Calculations on the La-Ru-Pt compound La3RuPt2 (space group P4/mmm, No. 123) with r²SCAN yield a mean atomic volume of 23.7 Å^3/atom.

With r²SCAN+rVV10, we obtain for C8H4FN3O3 (space group P-1, No. 2) a mean atomic volume of 9.9 Å^3/atom. In experiments on C8H4FN3O3 (P-1), the volume is 10.57 Å³/atom (293 K, diffraction).

Calculations on the Sr-Ca-Mg-Ag compound SrCa2MgAg4 (space group R-3m, No. 166) with r²SCAN yield a mean atomic volume of 24.9 Å^3/atom.

Calculations on the Mg-Cu-Al compound MgCu5Al2 (space group P4/mmm, No. 123) with r²SCAN yield a mean atomic volume of 12.9 Å^3/atom.

Calculations on the Zn-Al compound ZnAl3 (space group Pm-3m, No. 221) with r²SCAN yield a mean atomic volume of 15.7 Å^3/atom.

Calculations on EuPd2As2 (europium palladium arsenide) (space group I4/mmm, No. 139) with r²SCAN yield a mean atomic volume of 19.3 Å^3/atom.

Calculations on Zr2CoNi3Si4 (space group P-4m2) with r²SCAN yield a mean atomic volume of 13.5 Å^3/atom.

With r²SCAN+rVV10, we obtain for Ca4GeI5 (space group C2/m) a mean atomic volume of 36.2 Å^3/atom.

Calculations on SrLaIn4 (space group F-43m) with r²SCAN yield a mean atomic volume of 28.0 Å^3/atom.

Calculations on the Ca-Fe-In compound CaFe2In3 (space group Cmcm, No. 63) with r²SCAN yield a mean atomic volume of 21.8 Å^3/atom.

Calculations on Ba2AgSi (barium silver silicide) (space group Amm2, No. 38) with r²SCAN yield a mean atomic volume of 34.2 Å^3/atom.

Calculations on the La-Al-Sn compound La5Al2Sn5 (space group C2/m, No. 12) with r²SCAN yield a mean atomic volume of 29.8 Å^3/atom.

Calculations on MgAl2S4 (magnesium thioaluminate) (space group I-4, No. 82) with r²SCAN yield a mean atomic volume of 22.1 Å^3/atom. Experiment gives MgAl2S4 (Pnma) a volume of 19.10 Å³/atom (diffraction).

With r²SCAN, we obtain for U3VSb5 (space group P63/mcm) a mean atomic volume of 25.5 Å^3/atom.

Calculations on the Pt-Zn-Sn compound Pt2Zn3Sn2 (space group P6_3/mmc, No. 194) with r²SCAN yield a mean atomic volume of 18.1 Å^3/atom.

With r²SCAN, we obtain for Cs3VO4 (caesium orthovanadate) (space group Pnma, No. 62) a mean atomic volume of 23.2 Å^3/atom.